First-principles data

Within PET-OMAD-S (machine-learned potential), ZrS2 (Fm-3m) (remark: without LO-TO splitting) is found to have a top optical phonon of 257 cm-1. Measurements on ZrS2 (P-3m1) find a highest zone-centre phonon of 335 cm⁻¹ (Raman at room temperature).
NbN (P6_3mc) was studied in LDA, where its energy of formation equals -1.10 eV/atom. In the lab, NbN (phase not stated) shows a formation enthalpy of -236.4 kJ/mol (298.15 K).
Li8HfO6 (R-3) was studied in PW91, where its computed band gap equals 5.53 eV.
KBiHfTiO6 (F-43m) was studied in MACE-MPA-0+D3(BJ) (machine-learned potential), where its energy of formation equals -2.68 eV/atom.